## alpha-PbO (space group P4/nmm, No. 129), sheet, 1 layer
r²SCAN results
conduction band minimum below the vacuum level: 1.7 eV

## ordered Ge0.4Si0.6 (100) surface (space group C2/m, No. 12), 11.4 Å film, hydrogen-capped
HSE06@PBE results
conduction band minimum below the vacuum level: 3.3 eV

## GeHf2O6 (space group C222, No. 21), N on the O site (N_O) (next to 2 Hf), 4.17% N
PBE results
lattice constant a: 6.045 Å
b-axis lattice constant: 10.11 Å
lattice constant c: 6.573 Å
mean dopant–neighbour distance over the 2 closest atoms: 2.033 Å
relative change in volume per atom: 0.631 %

## Co6Pd (space group C2/m, No. 12)
PET-OMat-S (machine-learned potential) results
remark: without LO-TO splitting
top zone-centre optical mode: 240 1/cm

## MgCu2-type ScNi2
r²SCAN results
lattice constant a: 6.855 Å
measured: a = 6.906 Å (diffraction)

## zinc-blende InAs (space group F-43m), (110) surface, 12.9 Å film
HSE06 results
theoretical Eg^dir: 1.240 eV
measured: bulk InAs (F-43m): band gap = 0.35 eV (300 K)

## SbSn2 (space group P2)
PBE results
DOS near EF (about ±0.4 eV): 0.511 states/eV per atom

## HfTiSi2 (space group Pmc21), (010) surface, 10.3 Å film
PBE results
work function: 3.9 eV